crystal	symmetry	case	theory	remark	result	experiment
γ-CuI	F-43m	on the r2SCAN+rVV10 structure	DD-r2SCANH with spin-orbit coupling	-	calculated bandgap 2.9 eV	band gap 3.1 eV (zincblende)
Sr(OH)2 (strontium hydroxide)	Pnma	-	vdW-DF2	-	E_form -2.0 eV per atom	formation enthalpy -959.4 kJ/mol (298 K)
1T-PtS2	P-3m1	on the r2SCAN+rVV10 structure	G0W0 from r2SCAN, plus r2SCAN's shift by spin-orbit coupling	-	calculated smallest direct gap 1.53 eV	-
Cs2CdGe3S8	P212121	-	vdW-DF3-opt2	-	calculated bandgap 2.1 eV	band gap 3.38 eV (orthorhombic)
YIG (YIG)	-	-	PBE+U	-	calculated smallest direct gap 1.84 eV	band gap 3.0 eV
SrHI3O9	P21/c	-	DFT (PBE)	-	E_form -0.9 eV per atom	-
Mo2BC (molybdenum borocarbide)	Cmcm	-	BLYP	-	B_0 282 GPa	-
cubic tin(II) telluride	-	-	r2SCAN0	-	B_0 46 GPa	bulk modulus 37.8 GPa (isotropic average of measured elastic constants)
B2 TmAu	-	-	MACE-MPA-0 (a learned potential that was trained on PBE), at its own relaxed structure and not DFT's	-	E_form -0.9 eV per atom	-
CsCuS6	P-1	-	BLYP	it relaxed far from the starting structure	atomic volume 49 A^3/atom	volume 25.24 Å³/atom (diffraction)
pyrite-type NiSe2	Pa-3	-	MACE-MPA-0 (a learned potential that was trained on PBE), at its own relaxed structure and not DFT's	-	atomic volume 17 A^3/atom	volume 17.67 Å³/atom (diffraction)
monoclinic strontium chromate	-	-	RPBE	-	a 6.944 Å; b lattice parameter 7.627 Å; lattice constant c 8.864 Å; β 125.73 deg	a = 7.065, b = 7.376, c = 6.741 Å (monazite-type, P21/n setting, powder XRD, on the paper's own axes)
half-Heusler MnPtSn	F-43m	-	SCAN	-	E_form -0.6 eV per atom	-
CsSCN	Pnma	-	DFT (PBE)	-	a 8.219 Å; b lattice parameter 6.598 Å; lattice constant c 8.510 Å	a = 7.978, b = 6.332, c = 8.332 Å (diffraction, on the paper's own axes)
K4Si23	Pm-3n	-	LAK	-	a 10.307 Å	a = 10.275 Å (clathrate I)
Ba5Nb4O15	P-3m1	geometry optimized with r2SCAN	HSE06 with spin-orbit coupling	-	calculated bandgap 4.1 eV	band gap 3.78 eV (powder, diffuse reflectance)
C15 GdAl2	-	-	DFT-LDA	-	rigidity modulus μ of the isotropic aggregate 67.4 GPa; Young's modulus (isotropic average) 160 GPa; ν (polycrystalline) 0.187; c11 180 GPa; c12 37.6 GPa; c13 37.6 GPa	C11 161 GPa, C12 34.92 GPa (4 K, measured elastic constants)
CsOs2O6	Fd-3m	-	DFT (PBEsol)	-	atomic volume 14 A^3/atom	-
olivine-type beryllium aluminate	-	geometry optimized with r2SCAN	B3LYP	-	calculated bandgap 8.8 eV	band gap 9.0 eV (single crystal, 300 K, estimate from VUV reflection and luminescence excitation spectra)
Y-211 (Y211)	-	-	RPBE	-	high-frequency dielectric constant 6.01	-
hexagonal close-packed magnesium	-	-	DFT (PBE)	without LO-TO splitting	highest Γ-point phonon frequency 248 cm-1	highest zone-centre phonon 7.23 THz (hcp, 290 K, Γ3+ mode, from force-constant fit to measured phonon data)
CsSmGeSe4	P212121	-	r2SCAN-L	-	E_form -1.3 eV per atom	-
CeRhIn5	P4/mmm	-	DFT-LDA	-	a 4.584 Å; lattice constant c 7.354 Å	a = 4.638, c = 7.521 Å (tetragonal HoCoGa5-type, single crystal, 1.9 K, single-crystal neutron diffraction)
hexagonal close-packed zinc	-	-	r2SCAN+rVV10	-	c33 76.4 GPa; c44 50.5 GPa; c66 78.1 GPa	C33 62.3 GPa (hexagonal, single crystal), C44 38.8 GPa (single crystal, 300 K), C66 67 GPa (single crystal, 298 K)
Heusler Pd2ZrSn	-	-	DFT (r2SCAN)	-	a 6.601 Å	a = 6.561 Å (cubic MnCu2Al-type full Heusler, 300 K, powder XRD)
perovskite YTiO3	Pnma	-	PBE0	-	rigidity modulus μ of the isotropic aggregate 74.5 GPa; Young's modulus (isotropic average) 198 GPa; ν (polycrystalline) 0.327; c11 313 GPa; c12 164 GPa; c13 163 GPa	-
3C-aluminum nitride	-	-	r2SCAN-L	-	a 4.366 Å	a = 4.38 Å (zincblende, 298 K)
tetragonal CsAuI3 perovskite	I4/mmm	-	revPBE+D3	-	atomic volume 41 A^3/atom	volume 41.49 Å³/atom (297 K, diffraction)
kesterite Cu2ZnGeS4	I-4	-	optB88-vdW	-	a 5.360 Å; lattice constant c 10.631 Å	a = 5.342, c = 10.51 Å (X-ray diffraction)
spinel MnFe2O4	Fd-3m	-	rev-vdW-DF2	-	B_0 158 GPa	bulk modulus 185 GPa (spinel)
bcc niobium	-	-	r2SCAN+D4	-	magnetization M 0.0 μB/atom	-
AlB2-type uranium diboride	-	-	revTPSS	-	a 3.060 Å; lattice constant c 3.970 Å	a = 3.131, c = 3.987 Å (AlB2 type)